Calculated properties

TiZrGe2Si2 in F222
functional: PET-MAD-S 1.6 (machine-learned potential)
volume: 16.3 Å³ per atom

Mg2Pb3S3Se2 in R-3m
functional: PBEsol
volume: 23.5 Å³ per atom

magnesium boron nitride in P4/mmm, uniaxial strain ε = -2.4% along [001]
functional: LDA
volume: 10.2 Å³ per atom
expt.: unstrained Mg3BN3 (P63/mmc): volume = 12.46 Å³/atom (diffraction)

PbSnSSe in P2/m
functional: LDA
volume: 25.1 Å³ per atom

beta-vanadium pentoxide, -1.2% equibiaxial strain in (001)
functional: LDA
volume: 10.7 Å³ per atom
expt.: unstrained V2O5 (Pmmn): volume = 12.80 Å³/atom (292 K, diffraction)

Ga3PN2 in Cmc21
functional: PET-MAD-S 1.6 (machine-learned potential)
volume: 13.8 Å³ per atom

Nb3Ru4Ir in I4/mmm
functional: r2SCAN+SOC
volume: 15.3 Å³ per atom

Ti3MoIr2 in Cmmm, -0.5% equibiaxial strain in (001)
functional: r2SCAN+SOC
volume: 14.9 Å³ per atom

TaCrC in P3m1, +1.5% equibiaxial strain in (11-20)
functional: AM05
volume: 11.8 Å³ per atom

Cd4STe3 in I-42m
functional: Stillinger-Weber (force field)
volume: 31.5 Å³ per atom

B20 chromium monosilicide
functional: HSE12s
volume: 11.6 Å³ per atom
expt.: volume = 12.33 Å³/atom (diffraction)

HfTa3Rh4 in Cm
functional: PBEsol
volume: 15.9 Å³ per atom

scandium oxide in Immm
functional: PBEsol
volume: 12.4 Å³ per atom
expt.: Sc2O3 (Ia-3): volume = 11.89 Å³/atom (296 K, diffraction)

CdTlF6 in R-3
functional: PBEsol
volume: 16.9 Å³ per atom

ordered Mg0.5Hg0.5Se0.75Te0.25 in R3m, -2% equibiaxial strain in (11-20)
functional: PBEsol
volume: 28.5 Å³ per atom

zircon-type LuVO4 in I41/amd, +2.4% biaxial strain in the (001) plane
functional: HSE06
volume: 13.3 Å³ per atom
expt.: unstrained LuVO4 (I41/amd): volume = 12.80 Å³/atom (298 K, diffraction)

Zr4TiIn in P4/mmm
functional: LDA
volume: 20.4 Å³ per atom

Cs3Rb2CuSb2 in R-3m
functional: rev-vdW-DF2
volume: 42.5 Å³ per atom

PdZn7 in Fm-3m
functional: PET-OMAD-S (machine-learned potential)
volume: 13.7 Å³ per atom

Fe2NiPb in F-43m
functional: vdW-DF
volume: 15.7 Å³ per atom

delta′-niobium nitride
functional: PET-OMAD-S (machine-learned potential)
volume: 10.4 Å³ per atom
expt.: volume = 10.55 Å³/atom (diffraction)

wolframite-type GaTaO4 in P2/c, -1.2% biaxial strain in the (001) plane
functional: PBEsol
volume: 10.5 Å³ per atom

α-lithium oxide
functional: LDA
volume: 7.6 Å³ per atom
expt.: volume = 8.22 Å³/atom (diffraction)

Cu2Zn3 in R-3m
functional: PET-MAD-S 1.6 (machine-learned potential)
volume: 12.7 Å³ per atom